DFT results

Compound	Space group	Case	Theory	Remark	Result
δ′-niobium nitride	No. 194	pH: 7	a Pourbaix diagram (r²SCAN, with tabulated energies of ions and oxides)	-	ΔG_pbx (pH 7, 0 V) 0.99 eV atom⁻¹; dissolved plus gaseous atom fraction on an O- and H-free basis (pH = 7, E = 0 V) 50 %; volume of oxygen-bearing solid decomposition products relative to the original volume at 0 V and pH 7 2.0
LaZn3Ga	I4mm	-	r2SCAN	-	elongation ratio of the Wulff shape 1; flatness of the Wulff polyhedron 1.05; area fraction of the dominant facet family in the Wulff shape 41 %; area-weighted mean surface energy from the Wulff construction 1.166 J m⁻²; energy of formation for a particle 5 nanometres in size -0.318 eV atom⁻¹; ECS sphericity 0.96
monoclinic MoO6Tm2	No. 15	-	HSE06	4f levels left out	computed minimum vertical gap between the valence and conduction bands 3.29 eV
Hf15SiO32	P1	neutral O vacancy	r2SCAN	-	vacancy-induced change in total magnetic moment 0.00 Bohr magnetons
Ti5Al2C3	R-3m	interstitial O	r2SCAN	-	binding energy of an extra oxygen atom to the host lattice 3.88 eV; relaxation volume of one O interstitial 1.1 Å^3; total magnetic moment of the cell with one extra O atom relative to the pristine cell 0.00 Bohr magnetons
Sr24Ca7RhO32	Pm	-	r2SCAN	-	total magnetic moment per atom 0.0 Bohr magnetons per atom
rhombohedral O9Sc4Sr3	No. 146	-	an estimate of Ce³⁺'s light (r²SCAN+U ΔSCF and a learned potential's force constants, scaled to measurement)	-	estimated Ce³⁺ 5d–4f photoluminescence (PL) energy 1.97 eV
cubic AlGaNi	No. 216	-	PBEsol	-	total magnetic moment per atom 0.0 Bohr magnetons per atom
orthorhombic Li2NiSiO4 (lithium nickel silicate)	No. 31	-	r2SCAN	-	compression modulus 101 GPa
AgFe(SeO3)2	Pna21	-	r²SCAN+U	-	compression modulus 55 GPa
Ti2NbO6	P-31m	-	r2SCAN	-	max. atomic moment 0.25 Bohr magnetons; volume magnetization μ0M 0.12 T; absolute value of the spin polarization at EF 92 %; energy change from FM to the most stable non-FM ordering 11 meV per magnetic atom
orthorhombic B4Mn2V	No. 71	-	r2SCAN	-	total magnetic moment per atom 0.7 Bohr magnetons per atom